{"formula": "rhombohedral VMoHfC₂", "sg": "#160", "xc": "GGA-PBEsol", "density of states within about 0.2 eV of the Fermi energy [states/eV per atom]": 0.314, "free-carrier plasma energy averaged over all directions [eV]": 3.850, "Drude plasma frequency for light polarized in the basal plane [eV]": 3.924, "free-carrier plasma energy in the c direction [eV]": 3.697, "(ρλ)_avg over directions [10⁻¹⁶ Ω m²]": 16.87, "ρ_0λ within the basal plane [10⁻¹⁶ Ω m²]": 16.30}
{"formula": "Cu2SiO4", "sg": "I41/amd", "case": "-0.75% uniaxial strain along [001]", "xc": "GGA-PBEsol", "remark": "doubtful", "mean transverse strain ε_trans [%]": 0.110}
{"formula": "WPbS2Se2", "sg": "P3m1", "xc": "PW91", "calculated energy gap [eV]": 0.00}
{"formula": "Hf2TiS3Se3", "case": "sheet, +3% biaxial strain in its plane", "xc": "GGA-PBE", "remark": "without LO-TO splitting", "highest phonon wavenumber at q = 0 (without LO–TO splitting) [cm⁻¹]": 295}
{"formula": "rhombohedral CuPTe₂", "sg": "#166", "xc": "GGA-PBEsol", "lowest zone-centre optic mode frequency (negative when imaginary) [cm⁻¹]": 99.51}
{"formula": "wurtzite LiF", "sg": "P63mc", "case": "-1% biaxial strain in the (11-20) plane", "xc": "GW (G0W0@PBE)", "calculated energy gap [eV]": 12.03, "experiment": "unstrained LiF (rock salt, Fm-3m): band gap = 13.7 eV (mostly low-temperature values)"}
{"formula": "Ga4AsP3", "sg": "P-43m", "case": "+1.2% uniaxial strain along [110]", "xc": "GFN1-xTB (tight binding)", "total energy per atom referenced to zero strain [meV atom⁻¹]": 0.953, "uniaxial stress (tension positive) [GPa]": 1.115}
{"formula": "monoclinic NbTiCN", "sg": "#8", "xc": "GGA-PBE", "remark": "doubtful: it includes the strain energy of another functional's geometry", "formation enthalpy [eV/atom]": -1.10}
{"formula": "tetragonal ordered Sc₀.₅In₀.₅N", "sg": "#123", "case": "+3% uniaxial strain along [001]", "xc": "GGA-PBE", "total energy per atom referenced to zero strain [meV atom⁻¹]": 6.606, "uniaxial stress (tension positive) [GPa]": 5.404}
{"formula": "vacancy-ordered double perovskite Cs2PtCl6", "sg": "Fm-3m", "case": "-0.75% biaxial strain in the (001) plane", "xc": "GGA-PBEsol", "remark": "doubtful", "hole effective mass (harmonic mean over directions) [m₀]": 3.189}
{"formula": "orthorhombic ordered Ga₀.₇₅Al₀.₂₅As₀.₂₅P₀.₅Sb₀.₂₅", "sg": "#39", "xc": "HSE06@PBE", "calculated energy gap [eV]": 1.15}
{"formula": "triclinic ordered KLi₄Ta₀.₅Nb₀.₅O₅", "sg": "#1", "case": "+1.6% biaxial strain in the (010) plane, other dimensions held", "xc": "r²SCAN", "calculated min. direct gap [eV]": 4.599}
{"formula": "orthorhombic Hf₂BiKO₆", "sg": "#38", "case": "started as Amm2", "xc": "r²SCAN", "calculated energy gap [eV]": 3.93}
{"formula": "BaSc2TiO6", "sg": "R32", "xc": "rigid-ion Morse (force field)", "lowest zone-centre optic mode frequency (negative when imaginary) [cm⁻¹]": -195.5}
{"formula": "monoclinic ordered Si₀.₅Ge₀.₁₂₅Sn₀.₃₇₅", "sg": "#3", "case": "+2.25% shear strain between [001] and [010]", "xc": "GGA-PBEsol", "density of states within about 0.2 eV of the Fermi energy [states/eV per atom]": 0.044, "total energy per atom referenced to zero strain [meV atom⁻¹]": 1.836, "σ_shear [GPa]": 1.036}
{"formula": "tetragonal ordered CaSn₀.₅Ge₀.₅F₄", "sg": "#99", "xc": "r2SCAN+rVV10", "density [g/cm3]": 4.267, "mean nearest-neighbour (NN) spacing [Å]": 2.155, "lattice parameter a [Å]": 4.118, "unit-cell parameter c [Å]": 9.716, "Ca-site bond distance averaged over the first neighbor shell [Å]": 2.571}
{"formula": "orthorhombic Zr₂HfSe₆", "sg": "#71", "xc": "GGA-PBEsol", "density [g/cm3]": 6.838, "mean nearest-neighbour (NN) spacing [Å]": 2.741, "lattice parameter a [Å]": 4.916, "unit-cell parameter b [Å]": 6.613, "unit-cell parameter c [Å]": 12.47, "mean bond length between the Se site and its 4 nearest neighbours [Å]": 2.816}
{"formula": "spinel MoNa₂O₄", "xc": "LDA", "formation enthalpy [eV/atom]": -2.31, "experiment": "formation enthalpy = -1469 kJ/mol (298 K, Barin's thermochemical tables)"}
{"formula": "monoclinic ordered InTe₀.₅Se₀.₅", "sg": "#8", "case": "+1.12% shear strain between [001] and [010]", "xc": "r2SCAN+D3(BJ)", "calculated energy gap [eV]": 0.71}
{"formula": "orthorhombic ScRbOSe", "sg": "#25", "xc": "GGA-PBEsol", "cell volume per atom [Å³/atom]": 26.1}
{"formula": "monoclinic ordered Ge₁.₅Si₁.₅N₄", "sg": "#5", "xc": "PBE0@PBE", "calculated energy gap [eV]": 5.19}
{"formula": "hexagonal WTiN₂", "sg": "#187", "case": "P-6m2 order with 8% unlike pairs", "xc": "GGA-PBEsol", "cell volume per atom [Å³/atom]": 9.8}
{"formula": "cubic Al₂CrMn", "sg": "#225", "xc": "LDA", "density of states within about 0.2 eV of the Fermi energy [states/eV per atom]": 0.715, "mean magnitude of the group velocity on the Fermi surface [10⁵ m/s]": 3.203, "spin polarization near the Fermi level [%]": -47.25, "Voigt–Reuss–Hill shear modulus [GPa]": 76.30, "Hill-averaged Young's modulus [GPa]": 198.7, "single-crystal elastic constant C11 [GPa]": 215.2}
{"formula": "tetragonal TiLaO₂S", "sg": "#123", "case": "at 12 GPa", "xc": "GGA-PBE", "relative change in volume ΔV/V_0 [%]": -7.557}
{"formula": "trigonal ordered Ba₀.₅Ca₀.₅Sb₂O₆", "sg": "#162", "case": "-1.6% biaxial strain in the (0001) plane", "xc": "MACE-MPA-0+D3(BJ) (machine-learned potential)", "total energy per atom referenced to zero strain [meV atom⁻¹]": 6.833, "average in-plane stress (tensile positive) [GPa]": -4.678}
{"formula": "tetragonal Mo₂Ni", "sg": "#139", "xc": "r²SCAN", "cell volume per atom [Å³/atom]": 14.2}
{"formula": "Ta2NbCo9", "sg": "P4/mmm", "case": "at 15 GPa", "xc": "GGA-PBE", "lattice parameter a [Å]": 3.567, "unit-cell parameter c [Å]": 10.70, "density [g/cm3]": 12.02, "mean nearest-neighbour (NN) spacing [Å]": 2.520, "d_min(Nb–first shell) [Å]": 2.518, "maximum first-shell bond length around niobium [Å]": 2.522}
{"formula": "cubic RbF", "sg": "#216", "xc": "r²SCAN", "bulk modulus B_0 [GPa]": 20, "experiment": "RbF (Fm-3m): bulk modulus = 26.2 GPa"}
{"formula": "rhombohedral ordered InGa₀.₅Al₀.₅O₃", "sg": "#146", "xc": "r2SCAN+D4", "CBM effective mass [m₀]": 0.26}
{"formula": "Ge", "xc": "LDA", "ν (Hill average)": 0.198, "hardness (Vickers, empirical estimate) [GPa]": 8.315, "speed of sound (longitudinal, polycrystalline) [km/s]": 5.147, "polycrystalline transverse sound velocity [km/s]": 3.158, "θ_D from elastic constants [K]": 371.2, "experiment": "Poisson's ratio = 0.28, microindentation hardness = 7.8 GPa, longitudinal speed of sound = 5400 m/s (low frequency), transverse speed of sound = 3.1 km/s (293 K), Debye temperature = 374 K (pure)"}
{"formula": "tetragonal BeLiAs", "sg": "#129", "case": "-2% uniaxial strain along [100]", "xc": "LDA", "cell volume per atom [Å³/atom]": 13.5, "experiment": "unstrained BeLiAs (P4/nmm): volume = 14.57 Å³/atom (diffraction)"}
{"formula": "AuIn", "sg": "Pm-3m", "xc": "GGA-PBE", "formation enthalpy [eV/atom]": -0.11, "experiment": "AuIn (phase not stated): formation enthalpy = -10.8 kcal/mol, or -0.234 eV/atom (298.15 K)"}